Calculated properties

CGaNbTi in P3̄m1
functional: DFT (r2SCAN)
elongation of the equilibrium shape: 1.23
flatness of the equilibrium shape: 1
share of the equilibrium shape on its main form of face: 42 %
mean surface energy of the equilibrium shape: 2.26 J/m²
formation energy of a 5 nm particle: -0.480 eV per atom
sphericity of the equilibrium shape: 0.94

Ba₂PtZn in P6₃/mmc
functional: vdW-DF-cx
calculated band gap: 0.00 eV

orthorhombic LaO₃Sc, pH: 7
functional: a Pourbaix diagram (r²SCAN, with tabulated energies of ions and oxides)
driving force to decompose in water at pH 7 and 1.23 V: 0.15 eV per atom
share of its atoms other than O and H that dissolve or leave as gas at pH 7 and 1.23 V: 50 %
volume of the solids with oxygen that it turns into at pH 7 and 1.23 V, over its own: 0.4

Ir₂LaMg₅ in Immm
functional: DFT (r2SCAN)
formation energy: -0.42 eV/atom